Computed values

We ran PET-OMat-S (machine-learned potential) on monoclinic ZrMo₂IrSi₄ [Pm, no. 6] and found that its V/N is 15 Å^3/atom.
We ran GGA-PBE on rock salt KBr [Fm3̄m, no. 225] (remark: without LO-TO splitting) and found that its top zone-centre optical mode is 103 1/cm. Measurements on KBr (Fm-3m) find a highest zone-centre phonon of 115 cm⁻¹ (film, far-infrared transmission).
When orthorhombic Na₂TaNbO₆ [Amm2, no. 38] is calculated with SevenNet-0 (machine-learned potential), the V/N is 17 Å^3/atom.
We ran LDA on TiMoCo [Ima2] and found that its ΔE_f is -0.2 eV per atom.